Calculated properties

With DD-RSH-CAM, we obtain for LiGaSbH (space group P3m1, trigonal) a calculated bandgap of 1.24 eV.
When unstrained BaF2 (Fm-3m) is measured, the band gap is 10.6 eV (probably a direct gap, at 298 K, by two-photon absorption). With GLLB-SC, we obtain for fluorite-type BaF2 ((110)-plane biaxial strain: -1.6%) a calculated bandgap of 12.61 eV.
Measurements on Sb2S3 (orthorhombic, Pnma) find a band gap of 1.7 eV (300 K). Calculations on Sb2S3 (space group Pmn2_1, orthorhombic) with rVV10 yield a calculated bandgap of 1.32 eV.
With AM05, we obtain for ordered Ti4FeZn0.5Cd0.5 (space group I4/mmm, tetragonal) a calculated bandgap of 0.00 eV.